DFT results

SevenNet-0 (machine-learned potential) gives RuCu (P4/mmm) (remark: without LO-TO splitting) a highest optical phonon frequency at Γ of 239 cm^-1. DFT-PBE gives TaAu7 (Im-3m) (remark: without LO-TO splitting) a highest optical phonon frequency at Γ of 135 cm^-1. DFT-r2SCAN predicts that ordered Si0.5Ge0.25Sn0.25 (P3m1) (under biaxial strain of +1.5% in the (0001) plane) (remark: without LO-TO splitting) has a highest optical phonon frequency at Γ of 382 cm^-1. DFT-r2SCAN predicts that ordered In0.75Ga0.25As (R3m) (under biaxial strain of +0.8% in the (0001) plane) (remark: without LO-TO splitting) has a highest optical phonon frequency at Γ of 251 cm^-1. DFT-PBEsol gives Cs2PtC2 (P-3m1) (remark: without LO-TO splitting) a highest optical phonon frequency at Γ of 1797 cm^-1. When it is measured, the highest zone-centre phonon is 1835 cm⁻¹ (powder, Raman). DFT-PBE predicts that a two-dimensional (2D) nanosheet of WSTe (+1% in-plane biaxial strain) (remark: without LO-TO splitting) has a highest optical phonon frequency at Γ of 378 cm^-1. DFT (LDA) gives Zr2N2S (P63/mmc) (+3% axial strain along [1-100] at fixed cross-section) (remark: without LO-TO splitting) a highest optical phonon frequency at Γ of 643 cm^-1. BLYP gives BaBi2Pb (P4/mmm) (remark: without LO-TO splitting) a highest optical phonon frequency at Γ of 90 cm^-1.